Simulation summary

CoCuSb6 (No. 31), ε_[010] = +4.5%, uniaxial; DFT-LDA; calculated energy gap 0.0 eV
trigonal Se (No. 154), -1% isotropic strain within the (0001) plane; DFT-LDA; strain energy Es 1.077 meV/atom; mean biaxial stress (tension positive) -0.498 GPa
CsK3Se6 (Cm); HSE06@PBE; calculated energy gap 1.4 eV
PtCoSi (No. 216); r²SCAN; DOS near EF (about ±0.2 eV) 1.049 states/eV per atom; average Fermi velocity 2.871 10⁵ m/s
Li2NbOsO6 (No. 146), -0.8% isotropic strain within the (0001) plane; GGA-PBEsol; DOS near EF (about ±0.2 eV) 0.546 states/eV per atom; spin polarization ratio near the Fermi energy 25.46 %; maximum spin magnetic moment on a single atom 0.589 μ_B
CuAlO2 (No. 99); MACE-MPA-0 (machine-learned potential); V/N 12 A^3/atom; vs observed: CuAlO2 (R-3m): volume 10.04 Å³/atom (diffraction)
SnGeO4 (No. 65), ε_[001] = +3%, uniaxial; GGA-PBE; V/N 11 A^3/atom
ZrSnS3Se (No. 156), at 4.5 gigapascals; GLLB-SC; calculated energy gap 0.9 eV
In3GaAlSb5 (No. 8); PET-OMat-S+D3(BJ) (machine-learned potential); E_f 0.0 eV/atom
ScInN2 (No. 166), at 6 gigapascals; HSE; calculated minimum direct band gap 4.067 eV
Ti2W (Cmmm), on the lattice of Hf2W; GGA-PBEsol; DOS near EF (about ±0.2 eV) 1.982 states/eV per atom
3C-SiC (No. 216), +1% isotropic strain within the (111) plane; GGA-PBEsol; low-frequency dielectric constant 10; vs observed: unstrained SiC (3C, F-43m): static permittivity 9.7 (300 K)
Ga2AlAs3 (No. 156); MACE-MPA-0 (machine-learned potential); V/N 24 A^3/atom
MnTiO3-II; rigid-ion Morse (force field); V/N 11 A^3/atom; vs observed: MnTiO3 (R-3): volume 10.89 Å³/atom (diffraction)
WSSe (P-6m2), -1% biaxial strain in the (0001) plane; PBE+D3(BJ); hole eff. mass (directional harmonic avg.) 0.753 m₀; strain energy Es 3.084 meV/atom; mean biaxial stress (tension positive) -2.692 GPa
ScCu2InO4 (No. 164), +1% isotropic strain within the (0001) plane; GGA-PBEsol; strain energy Es 1.632 meV/atom; mean biaxial stress (tension positive) 2.004 GPa
GeSiO4 (I-4); optB88-vdW; CBM effective mass 0.58 m₀
ScGaO3 (No. 62); r2SCAN+rVV10; E_f -3.0 eV/atom
KMgSb (No. 129), -4.5% isotropic strain within the (110) plane; GGA-PBEsol; CBM effective mass 0.28 m₀
SnCdO2 (No. 99); DFT-LDA; V/N 16 A^3/atom
Sr2HfTiO6 (No. 123), +1.5% isotropic strain within the (110) plane; GGA-PBEsol; strain energy Es 6.518 meV/atom; mean biaxial stress (tension positive) 5.550 GPa
LiNbF3 (No. 194); GGA-PBEsol; B0 52 GPa
CrNiAs (P-62m), -0.75% uniaxial strain along [11-20]; DFT-LDA; a 5.865 Å; unit-cell parameter c 3.614 Å; crystal density 8.633 g/cm^3; average nearest-neighbor distance 2.306 Å; shortest center-to-vertex distance in the Cr coordination polyhedron 2.421 Å; maximum first-shell bond length around chromium 3.065 Å; vs observed: unstrained CrNiAs (P-62m): a = 6.102, c = 3.654 Å (diffraction)
rutile VO2, ε_[001] = -1%, uniaxial; r2SCAN+rVV10; DOS near EF (about ±0.2 eV) 0.431 states/eV per atom; spin polarization ratio near the Fermi energy 100 %; maximum spin magnetic moment on a single atom 1.109 μ_B